DFT results

orthorhombic Al<sub>2</sub>GaN<sub>3</sub> (C222) (pressure: 2.5 GPa) was studied in HSE06@PBE, where its calculated bandgap energy equals 4.62 eV. Experimentally, Al2GaN3 (alloy, P63mc) has a band gap of 4.87 eV (film, optical transmittance and reflectance).

Within DFT (LDA), WMoN2Br2 (P-6m2) (at 15 GPa) is found to have a calculated bandgap energy of 0.00 eV.

Within LDA+U, molysite (ferric chloride) (R-3) is found to have a calculated bandgap energy of 1.64 eV.

ScInGaN3 (P3m1) (-1.6% biaxial strain in the (10-10) plane) was studied in WC, where its calculated bandgap energy equals 1.61 eV.

cubic AgCoMnSn (F-43m) (+1.6% axial strain in the [111] direction) was studied in DFT (LDA), where its calculated bandgap energy equals 0.00 eV.

Within hybrid DFT (HSE06), tetragonal Ba<sub>2</sub>O<sub>6</sub>SnTi (P4/mmm) (relaxed from P4/mmm) is found to have a calculated bandgap energy of 3.16 eV.

Within DFT (LDA), LiZnPS4 (I-4) (-4.5% biaxial strain in the (001) plane, other dimensions held) is found to have a calculated bandgap energy of 2.35 eV. Experiment gives unstrained LiZnPS4 (I-4) a band gap of 3.38 eV (powder, optical gap).

orthorhombic Fe<sub>2</sub>PdPt (Cmmm) (pressure: 4 GPa) was studied in DFT (LDA), where its calculated bandgap energy equals 0.00 eV.

Within PBE0, rhombohedral GaInS<sub>3</sub> (R3c) (biaxially strained by +3% in the (0001) plane, cell otherwise fixed) is found to have a calculated bandgap energy of 1.56 eV. In the lab, unstrained GaInS3 (P61) shows a band gap of 2.73 eV (imaging spectroscopic ellipsometry).

beta-Si3N4 (P63/m) (+2.4% biaxial strain in the (0001) plane) was studied in GFN1-xTB (tight binding), where its calculated bandgap energy equals 4.30 eV. As measured, unstrained Si3N4 (amorphous) has a band gap of 5.0 eV (stoichiometric).

Within DFT-PBEsol, monoclinic AgTaW<sub>3</sub> (Cm) (pressure: 2.5 GPa) is found to have a calculated bandgap energy of 0.00 eV.

Within DFT (r2SCAN), rhombohedral CdPbSeTe (R3m) (pressure: 6 GPa) (remark: doubtful: the gap is so narrow that the bands may be crossed or inverted) is found to have a calculated bandgap energy of 0.14 eV.

trigonal MoS<sub>3</sub>SeW (P3m1) (+1% biaxial strain parallel to (0001)) was studied in PBE+D3(BJ), where its calculated bandgap energy equals 0.74 eV.

orthorhombic O<sub>8</sub>Ti<sub>3</sub>Zr (Pmm2) (at the lattice parameters of Hf<sub>3</sub>ZrO<sub>8</sub>) was studied in HSEsol, where its calculated bandgap energy equals 3.18 eV.

Within mBJ, LuAlO3 (P63/mmc) is found to have a calculated bandgap energy of 5.78 eV.

Ru2CoNiSi8 (Cm) was studied in DFT-PBEsol, where its calculated bandgap energy equals 0.00 eV.

Within HSE06+D3(BJ), orthorhombic As<sub>5</sub>Ga<sub>3</sub>In<sub>2</sub> (Imm2) (-2.4% biaxial strain parallel to (001)) is found to have a calculated bandgap energy of 0.93 eV. As measured, Ga0.6In0.4As (alloy, F-43m) has a band gap of 0.9 eV (polycrystal, direct, n-type, extrapolated to 0 K, optical absorption).

orthorhombic BKO<sub>6</sub>Si<sub>2</sub> (P2<sub>1</sub>2<sub>1</sub>2<sub>1</sub>) (+1.5% axial strain in the [001] direction) was studied in DFT (r2SCAN), where its calculated bandgap energy equals 6.15 eV.

tetragonal PZT 50/50 (P4mm) (-2% biaxial strain parallel to (001)) was studied in hybrid DFT (HSE06), where its calculated bandgap energy equals 3.79 eV.

Within HSE06@PBE, monoclinic Al<sub>2</sub>Bi<sub>5</sub>LaO<sub>12</sub> (Cm) is found to have a calculated bandgap energy of 3.60 eV.

Al1 Ga1 In2 N4 (Cm) (+2% biaxial strain parallel to (001), zero out-of-plane strain) was studied in HSE06@PBE, where its calculated bandgap energy equals 1.53 eV.

tetragonal GeLi<sub>2</sub>PbS<sub>4</sub> (P-42<sub>1</sub>m) was studied in DFT (r2SCAN), where its calculated bandgap energy equals 0.00 eV. Measurements on GeLi2PbS4 (tetragonal, I-42m) find a band gap of 2.41 eV.

Within DFT-PBE, In2GaAl3P6 (Cm) is found to have a calculated bandgap energy of 1.43 eV.

Within DFT-PBE, monoclinic GePt<sub>2</sub>Si (Pm) (pressure: 4 GPa) is found to have a calculated bandgap energy of 0.00 eV.

Within DFT (r2SCAN), rhombohedral GaIn<sub>6</sub>Sb<sub>7</sub> (R3m) (+1.6% biaxial strain parallel to (0001)) is found to have a calculated bandgap energy of 0.00 eV.

orthorhombic BaCCo<sub>2</sub>O (Fmmm) was studied in DFT-PBEsol, where its calculated bandgap energy equals 0.00 eV.

PbBaZr2O6 (P4/mmm) (+2% uniaxial strain along [100]) was studied in hybrid DFT (HSE06), where its calculated bandgap energy equals 4.53 eV.

Within DFT-PBE, trigonal InNPSb (P3m1) is found to have a calculated bandgap energy of 0.27 eV.

Within GW (G0W0 from PBE), tetragonal GeMgO<sub>2</sub> (P4mm) (at the lattice parameters of MgSnO<sub>2</sub>) is found to have a calculated bandgap energy of 2.72 eV.

Within revPBE, orthorhombic KO<sub>6</sub>ScSn<sub>2</sub> (Amm2) is found to have a calculated bandgap energy of 1.23 eV.

tetragonal cadmium ferrite (I4<sub>1</sub>/amd) (-2% biaxial strain parallel to (001)) was studied in DFT-PBEsol, where its calculated bandgap energy equals 0.00 eV. Measurements on CdFe2O4 (Fd-3m) find a band gap of 2.3 eV (n-type).

hexagonal AgAl (P-6m2) (+0.8% axial strain in the [0001] direction) was studied in SCAN, where its calculated bandgap energy equals 0.00 eV.